Simulation summary

Q: What does HSE06+D3 give for a nanosheet of Hf2Se3Te [Pm, monoclinic] (1L nanosheet)?
A: The valence band maximum below the vacuum level is 5.40 eV.

Task: estimate the HSE06 result for TaRh2 [Cmcm, orthorhombic].
Answer: DOS within ~0.2 eV of E_F 0.487 states/eV per atom

Task: estimate the HSE06 result for the (110) surface of MgCdTe2 [Pmn21] (11.9 Å film).
Answer: calculated band gap 2.60 eV

Q: What does PBEsol+SOC give for a Cr-for-Ta substitution (Cr_Ta) in Ta2O5 [Pmmn, orthorhombic] (x_Cr = 25%)?
A: The calculated max. energy gap near E_F is 0.589 eV and the calculated gap between the highest occupied and lowest unoccupied levels is 0.589 eV.
In experiments on undoped Ta2O5 (Amm2), the band gap is 4.0 eV (powder, diffuse reflectance).

Q: What does r2SCAN+rVV10 give for a sheet of ZrVTe4 [P2/m] (2 layers)?
A: The electron work function is 5.29 eV.

Task: estimate the HSE12 result for a Ti-for-Sc substitution (Ti_Sc) in ScGeTaO6 [P42nm, tetragonal] (1 out of 4) (remark: doubtful).
Answer: calculated max. energy gap near E_F 2.437 eV

Task: estimate the LDA result for the (010) AgSn2Se3 surface [Immm, orthorhombic] (thickness t = 11.4 Å).
Answer: calculated band gap 0.00 eV

Task: estimate the rVV10 result for a Sb-for-Te substitution (Sb_Te) in HfSTe [P-3m1, trigonal] (1 out of 8) (remark: doubtful).
Answer: substitution energy E_sub 1.25 eV

Task: estimate the PBEsol result for a S-for-Cl substitution (S_Cl) in Cs4HClBr2 [P2/m, monoclinic] (1 out of 4).
Answer: net magnetic moment of the simulation cell (spin only) 1 Bohr magnetons and largest single-site spin moment (m_max) 0.475 Bohr magnetons

Q: What does PBEsol give for the (001) Hf2Mo2C3 surface [C2/m, monoclinic] (thickness t = 5.2 Å)?
A: The specific surface energy is 2.59 J/m2.

Task: estimate the r2SCAN result for a neutral Zn interstitial (Zn_i) in Sc3Co2Zn3 [P-62m, hexagonal] (vs. pure elements, 24 atoms/cell).
Answer: energy of formation -0.07 eV

Q: What does r2SCAN+D3(BJ)-ATM give for Ta2V3W [R-3m, rhombohedral]?
A: The DOS within ~0.4 eV of E_F is 0.683 states/eV per atom.

Task: estimate the PBEsol result for Ca2RhN2 [I4/mmm, tetragonal] (remark: without LO-TO splitting).
Answer: highest optical phonon frequency at Γ 746 cm⁻¹

Q: What does r2SCAN+D3(BJ) give for a sheet of NbPo2H [R3m] (3 layers)?
A: The electron affinity (EA) is 3.58 eV.

Q: What does vdW-DF-cx give for VMoC [P3m1, trigonal]?
A: The DOS within ~0.4 eV of E_F is 0.512 states/eV per atom.

Q: What does r2SCAN give for a neutral vacancy on the Nb sublattice (v_Nb) (site 3 of 3) in Nb3VN4 [P3m1, trigonal] (32-atom simulation cell)?
A: The mean radial displacement of the defect's first coordination shell (positive outward) is -0.001 Å and the largest displacement magnitude among host-lattice atoms is 0.149 Å.

Q: What does r2SCAN give for the (100) surface of YFe4As2 [P42/mnm] (7.1 Å film) (remark: doubtful)?
A: The electron work function is 4.48 eV.

Q: What does r2SCAN give for In4GaP5 [I-4m2, tetragonal]?
A: The formation energy is -0.39 eV atom⁻¹.

Q: What does HSE06+D3(BJ) give for HfTi3Br10I2 [Cm, monoclinic] (remark: doubtful)?
A: The magnetic moment per atom is 0.12 μ_B/atom.

Q: What does PBEsol give for the (11-20) RhPtCu2 surface [R3m, rhombohedral] (thickness t = 4.0 Å)?
A: The specific surface energy is 2.27 J/m2.

Q: What does r2SCAN give for HfZr3Se8 [P1]?
A: The Hf–neighbour distance averaged over the 7 closest atoms is 2.739 Å.

Task: estimate the r2SCAN result for the (110) La4Pd2Sn5 surface [C2/m, monoclinic] (thickness t = 12.9 Å).
Answer: nearest-neighbor distance averaged over all atoms 2.894 Å, film thickness (nucleus to nucleus) 11.72 Å and minimum distance between any two atoms 2.698 Å

Q: What does optPBE-vdW give for an As-for-Si substitution (As_Si) in ZrPd2Si2 [I4/mmm, tetragonal] (1 out of 10)?
A: The DOS within ~0.4 eV of E_F is 0.501 states/eV per atom.

Q: What does HSE06 give for Pd substituting for Fe (next to 8 Fe) in Fe3Si [Fm-3m] (16.7% Pd)?
A: The DOS within ~0.4 eV of E_F is 0.341 states/eV per atom, the spin polarisation near the Fermi level is -32.77 %, the net magnetic moment of the simulation cell (spin only) is 14.17 Bohr magnetons and the largest single-site spin moment (m_max) is 3.027 Bohr magnetons.

Task: estimate the r2SCAN+D3(BJ)-ATM result for P substituting for Bi (site 2 of 2) in BaBiO3 [R3] (1 in 8).
Answer: substitution energy E_sub -3.17 eV

Task: estimate the PBEsol result for a Cd-for-Mg substitution (Cd_Mg) in C15b MgLaNi4 (1 out of 4).
Answer: substitution energy E_sub 0.22 eV

Q: What does r2SCAN give for a Ga-for-B substitution (Ga_B) (site 1 of 3) in YB4 [P4/mbm, tetragonal] (1 out of 32)?
A: The lattice parameter along the a axis is 7.149 Å, the unit cell dimension c is 4.130 Å, the mean distance between the dopant and its 5 nearest neighbours is 1.967 Å and the relative variation of the volume per atom is 4.113 %.

Task: estimate the r2SCAN result for a (110) surface slab of Hf4C3N (~11 Å slab cut parallel to {100} of the cubic parent structure, with Si occupying the outermost C sites).
Answer: DOS within ~0.2 eV of E_F 0.242 states/eV per atom

Task: estimate the optB88-vdW result for the (11-20) surface of WCo [R-3m] (5.4 Å film).
Answer: magnetic moment per atom 0.30 μ_B/atom

Q: What does vdW-DF-C09 give for the (100) Hf8Sn surface [I4/mmm, tetragonal] (thickness t = 18.9 Å)?
A: The calculated band gap is 0.00 eV.

Q: What does PBEsol give for the (010) surface of Ti3C2N [Immm] (4.3 Å film)?
A: The electron work function is 3.48 eV.

Task: estimate the PBEsol result for a Bi-for-S substitution (Bi_S) in luzonite (Cu3AsS4) (1 out of 16).
Answer: substitution energy E_sub 1.45 eV